According to DFT (r2SCAN), Nb₃Si₂ (P4/mbm) has an average volume per atom of 15.9 Å³/atom. At the a thermal average over PBEsol's bands (fitted to HSE06's) level, Al₂MgSiN₄ (Pmn2₁) (carriers: holes) shows a conductivity effective mass of holes from the HSE06 band structure of 1.749 mₑ. At the hybrid DFT (HSE06) level, PbTiB₂O₆ (R-3) shows a net magnetization of 0.00 Bohr magnetons per atom. At the hybrid DFT (HSE06) level, Al₂GeS (I-42d) shows a theoretical bandgap energy of 1.77 eV. According to optB86b-vdW, GaRhSr₂ (R3m) has an enthalpy of formation of -0.47 eV per atom. At the DFT (r2SCAN) level, MoLaO₄ (I4₁/a) (remark: the magnetic order is undecided) shows a maximum magnetic moment on an individual atom of 0.43 μB, a saturation magnetisation μ_0M_s of 0.14 T and a lowest energy among non-FM spin configurations, referenced to FM of 0.0 meV per magnetic atom. Experiment gives FeLiGe2O6 (P21/c) an ordered moment of 4.48 μB (for Fe, at 1.5 K, by neutron diffraction). At the r²SCAN+U level, FeLiGe₂O₆ (C2/c) shows a maximum magnetic moment on an individual atom of 3.94 μB, a saturation magnetisation μ_0M_s of 0.00 T and a lowest energy among non-FM spin configurations, referenced to FM of -12 meV per magnetic atom. According to hybrid DFT (HSE06), SiBr₂Cl (C2/m) has a net magnetization of 0.00 Bohr magnetons per atom. According to DFT (r2SCAN), MgCu₂SiTe₄ (I-42m) has a calculated density of 5.15 g/cc, a formation energy ΔEcp relative to the most competing phases of 24 meV atom⁻¹ and a cohesive energy of the solid of 3.25 eV per atom. At the DFT (r2SCAN) level, AlY₃S₆ (Pnnm) shows a net magnetization of 0.00 Bohr magnetons per atom. At the DFT (r2SCAN) level, a (10-12)-oriented Nb₂ScB₆ surface (P6/mmm) shows a surface formation energy of 2.89 J/m2. According to DFT (r2SCAN), the (10-10) surface of ScHfN2 (P63/mmc) has a vacuum work function of 3.43 eV.